Computed values

Compound & Symmetry & Case & Functional & Remark & Result & experiment \\
\hline
Na2ThSb2 & P-3m1 & +0.75% shear strain between [1-100] and [11-20] & PBEsol & doubtful & hole eff. mass (directional harmonic avg.) 0.373 mₑ & - \\
triclinic In$_4$AuIrCaSr & P1 & ε$_{biax}$ = +2% in the (001) plane, all other strains zero & HSE06 & - & calculated energy gap 0.00 eV & - \\
PbGe3O8 & C2/m & +0.8% uniaxial strain along [010] & PBEsol & - & volume per atom 10.5 Å³/atom & - \\
monoclinic intermetallic W$_5$Cu & C2/m & - & HSE06 & - & calculated energy gap 0.00 eV & - \\
Hf4GaO8 & F-43m & -1.5% biaxial strain in the (001) plane, other dimensions held & r²SCAN & - & average nearest-neighbor distance ⟨d$_{NN}$⟩ 2.122 Å; shortest O–X distance (X in the first shell) 2.100 Å; maximum distance from O to its first-shell neighbors 2.302 Å & - \\
cubic intermetallic TiCrIrZn & F$\bar{4}$3m & - & PBEsol & - & polycrystalline Poisson's ratio ν (Hill average) 0.295; polycrystalline longitudinal sound velocity 5.442 km/s; transverse sound velocity v$_t$ of the polycrystalline aggregate 2.932 km/s; Debye characteristic temperature from elastic data 406.5 K & - \\
cubic Zr$_4$Fe$_7$Ge$_6$ (zirconium iron germanide) & Im$\bar{3}$m & - & PBEsol & doubtful & ρ 8.291 g/cm³; average nearest-neighbor distance ⟨d$_{NN}$⟩ 2.512 Å; a 7.815 Å; first-shell ⟨d⟩ at the Fe site 2.438 Å & - \\
monoclinic K$_2$AgAuTe$_2$ (potassium silver gold telluride) & C2/m & - & DSH & - & calculated min. direct gap 3.504 eV & - \\
hexagonal Ba$_3$As$_2$Sb & P$\bar{6}$2m & - & PBEsol & - & lowest zone-center optical phonon frequency (negative if imaginary) 45.91 cm^-1 & - \\
tetragonal intermetallic PtNi$_4$ & I4/m & - & WC & - & density of states within about 0.2 eV of the Fermi energy 1.478 states/eV per atom; spin polarization ratio near the Fermi energy -72.46 %; highest spin magnetic moment among all atomic sites 0.662 μ_B & - \\
triclinic C$_4$H$_4$GaI$_3$N$_2$ & P$\bar{1}$ & - & r²SCAN+D4 & - & volume per atom 19.6 Å³/atom & volume = 19.56 Å³/atom (123 K, diffraction) \\
tetragonal Mg$_2$AgAlTe$_4$ (magnesium silver aluminum telluride) & I$\bar{4}$2m & ε$_{biax}$ = -1% in the (100) plane & GW (G0W0@HSE06) & - & calculated min. direct gap 3.182 eV & - \\
trigonal intermetallic Ti$_3$Mn$_8$Al & P3m1 & - & PBEsol & - & volume per atom 12.0 Å³/atom & - \\
monoclinic SnCa$_4$GeS$_6$ & C2/m & - & PBEsol & - & lowest zone-center optical phonon frequency (negative if imaginary) -91.81 cm^-1 & - \\
orthorhombic intermetallic NiPt$_2$Cu$_5$ & Pmmm & - & EAM (force field) & doubtful: it relaxed to a cell whose proportions differ from the given one's by over 8% & isotropic shear modulus μ (Hill approximation) 57.32 GPa; E$_{Hill}$ 154.5 GPa; polycrystalline Poisson's ratio ν (Hill average) 0.348; polycrystalline longitudinal sound velocity 4.265 km/s; transverse sound velocity v$_t$ of the polycrystalline aggregate 2.060 km/s; Debye characteristic temperature from elastic data 302.9 K & - \\
monoclinic SrWAs$_3$ (strontium tungsten arsenide) & C2/m & - & PET-OMAD-S (machine-learned potential) & - & E$_{form}$ -0.16 eV per atom & - \\